Computed values

Compound & Symmetry & experiment & Method & Volume per atom [A^3/atom] \\
\hline
Y2BiTe & R-3m & - & MACE-MPA-0 (machine-learned potential) & 30.6 \\
Mg5Rh6Si & Cmmm & - & DFT-PBEsol & 14.2 \\
Li2ZnCdAs2 & P-4m2 & - & HSEsol & 18.4 \\
Mn5Si & P-62m & - & DFT-PBEsol & 10.5 \\
KAg2SbSe4 & I-42m & - & PET-OMAD-S (machine-learned potential) & 28.0 \\
Ta3W5 & Im-3m & - & DFT-HSE06 & 16.5 \\
In2AlP2As & P1 & - & DFT-PBEsol & 24.4 \\
kesterite Cu2ZnSiS4 & I-4 & Cu2ZnSiS4 (Pmn21): volume = 18.26 Å³/atom (296 K, diffraction) & DFT-PBEsol & 17.5 \\
Cu2Sn3 & R-3c & - & DFT-PBEsol & 20.6 \\
Ru3Rh & Imm2 & - & DFT-r2SCAN & 13.5 \\
Ca2W2N5 & C2/m & - & DFT-PBEsol & 14.3 \\
MgHgGe2As4 & C2 & - & DFT-r2SCAN & 25.0 \\
columbium carbide & P-6m2 & NbC (Fm-3m): volume = 11.16 Å³/atom (diffraction) & DFT-r2SCAN & 11.6 \\
MnFe3Co2 & Cmmm & - & MEAM (force field) & 11.6 \\
Hf4NiSi & P4/mcc & - & DFT-PBEsol & 17.8 \\
Hf4TiW & Amm2 & - & DFT-HSE06 & 20.6 \\